First-principles data

compound	space group	experiment	functional	result
CdAsP	I212121	-	HSE	computed least direct gap 1.76 eV; computed band gap with spin-orbit coupling 1.16 eV; density 5.05 g/cm³; energy above competing phases 37 meV/atom
Ca2BN2F	Pnma	volume = 13.91 Å³/atom (diffraction)	r²SCAN	volume 14 Å³ per atom